Simulation summary

TiPrO3 (space group R-3c, no. 167) / PET-OMat-S (machine-learned potential) / cell volume per atom 12 Å^3/atom
KH (space group Fm-3m) / PBE+D3(BJ) / cell volume per atom 22 Å^3/atom [observed: volume 23.15 Å³/atom (diffraction)]
TiTa5C6 (space group C2/m, no. 12), under biaxial strain of +2.4% in the (001) plane / DFT-PBEsol / cell volume per atom 11 Å^3/atom
Sn4Cu (space group Ccce, no. 68), under biaxial strain of -1.5% in the (010) plane / MACE-MPA-0 (machine-learned potential) / energy difference ΔE with respect to the unstrained lattice 2.723 meV per atom / direction-averaged in-plane stress σ_ip (positive for tension) -1.198 GPa
L10 PtNi (space group P4/mmm), at 4 GPa / DFT-PBEsol / density of states within about 0.2 eV of the Fermi energy 1.884 states/eV per atom
NaHP2O6 (space group R32, no. 155) / PBE+D3(BJ) / m_e* 0.29 mₑ
Ga3Y2N5 (space group Immm, no. 71) / DFT-r2SCAN / mass per unit volume 6.458 g/cm³ / mean nearest-neighbour (NN) spacing 2.177 Å / unit-cell edge length a 3.175 Å / lattice parameter b 4.677 Å / unit-cell parameter c 15.83 Å / mean distance d_avg of the 6 nearest atoms from the Ga site 2.239 Å
HgIr4Mn2Ge (space group R-3m, no. 166), under biaxial strain of +1.5% in the (0001) plane / DFT-r2SCAN / theoretical energy band gap 0.0 eV
Ga3As2Sb (space group F222, no. 22), Imm2-ordered / optB88-vdW (remark: doubtful: it includes the strain energy of another functional's geometry) / configurational energy (I-4m2 ordering taken as zero) -0.007 meV per atom
GaCuAsCl (space group I212121, no. 24), at a pressure of 8 GPa / DFT-HSE06 / theoretical minimum direct band gap 1.499 eV
zinc blende SiGe, under biaxial strain of +0.5% in the (001) plane / Tersoff (force field) / energy difference ΔE with respect to the unstrained lattice 0.504 meV per atom / direction-averaged in-plane stress σ_ip (positive for tension) 0.756 GPa
NiCoGeSi (space group Pmmm, no. 47), at a pressure of 3 GPa / MACE-MPA-0 (machine-learned potential) / cell volume per atom 11 Å^3/atom
GeSn6C (space group Pm) / MACE-MPA-0 (machine-learned potential) / frequency of the lowest Γ-point optical mode (negative values denote imaginary frequencies) 33.40 cm^-1
Y2O3 (space group R-3c, no. 167) / DFT-PBEsol / theoretical energy band gap 4.4 eV [observed: Y2O3 (Ia-3): band gap 5.6 eV (approximate value)]
LiH2AlCO5 (space group Imma, no. 74) / DFT (LDA) (remark: doubtful) / harmonic average of the effective mass of holes over crystal directions 3.158 mₑ
Sc2Ge2Te5 (space group P-3m1, no. 164), under biaxial strain of -2% in the (0001) plane / rVV10 / harmonic average of the effective mass of holes over crystal directions 0.508 mₑ / energy difference ΔE with respect to the unstrained lattice 6.190 meV per atom / direction-averaged in-plane stress σ_ip (positive for tension) -1.709 GPa
Al4PAs2Sb (space group P3m1, no. 156), at the lattice parameters of Ga4PAs2Sb / GFN1-xTB (tight binding) (remark: without LO-TO splitting) / highest optical phonon frequency at Γ 353 cm^-1
In3Ga2AlN6 (space group P3m1), +3% uniaxial strain along [11-20] / DFT-PBEsol (remark: doubtful: the gap is so narrow that the bands may be crossed or inverted) / theoretical energy band gap 0.1 eV
ZnMgO2 (space group P3m1, no. 156), [1-100]–[11-20] shear strain: +1.5% / rigid-ion Morse (force field) / frequency of the lowest Γ-point optical mode (negative values denote imaginary frequencies) 133.7 cm^-1
Pb3La (space group Pm-3m, no. 221), at the lattice parameters of LaIn3 / DFT-PBE (remark: doubtful) / average Fermi velocity 5.978 10⁵ m/s
AlGa2As3 (space group P3m1, no. 156) / DFT-PBE / B_0 63 GPa
Ni4CoSi10 (space group I4/m, no. 87), under biaxial strain of +1% in the (001) plane / DFT-r2SCAN / cell volume per atom 13 Å^3/atom
TaTiSi (space group Pnma, no. 62), at the lattice parameters of HfTaSi / WC / density of states within about 0.4 eV of the Fermi energy 0.632 states/eV per atom
Cu2PBr (space group P-6m2, no. 187) / rev-vdW-DF2 / unit-cell edge length a 3.950 Å / unit-cell parameter c 18.41 Å / mass per unit volume 4.766 g/cm³ / mean nearest-neighbour (NN) spacing 2.313 Å
Ga2PCl (space group Pmn21, no. 31) / PET-OMat-S (machine-learned potential) (remark: doubtful: it includes the strain energy of another functional's geometry) / ΔH_f -0.5 eV atom⁻¹
BiTe (space group F-43m, no. 216) / DFT-PBE (remark: doubtful: it includes the strain energy of another functional's geometry) / ΔH_f 0.2 eV atom⁻¹ [observed: BiTe (P-3m1): formation enthalpy -34 kJ/mol, or -0.1762 eV/atom (298 K, EMF of concentration cells)]
AlGaN2 (space group P3m1) / DFT-PBEsol / harmonic average of the effective mass of holes over crystal directions 0.675 mₑ
Al2Ga4PAs5 (space group Cm, no. 8), under biaxial strain of -1.5% in the (100) plane / PBE0@PBE / theoretical minimum direct band gap 2.501 eV
α-cristobalite SiO2 (space group P41212, no. 92) / DFT (LDA) / cell volume per atom 14 Å^3/atom [observed: volume 14.11 Å³/atom (10 K, diffraction)]
BCT-ZnO, under biaxial strain of +0.5% in the (001) plane / PET-OMAD-S (machine-learned potential) / energy difference ΔE with respect to the unstrained lattice 0.252 meV per atom / direction-averaged in-plane stress σ_ip (positive for tension) 0.657 GPa
B1 BaS, under uniaxial strain of +2% in the [001] direction / DFT-HSE06 / theoretical minimum direct band gap 3.317 eV [observed: unstrained BaS (NaCl type, Fm-3m): smallest direct gap 3.94 eV (single crystal, 2 K, direct gap at X point)]
CuAl2-type CrSb2, spin polarization neglected / DFT-PBEsol / density of states within about 0.4 eV of the Fermi energy 1.101 states/eV per atom / energy relative to the FM-initialized state 145.9 meV per Cr atom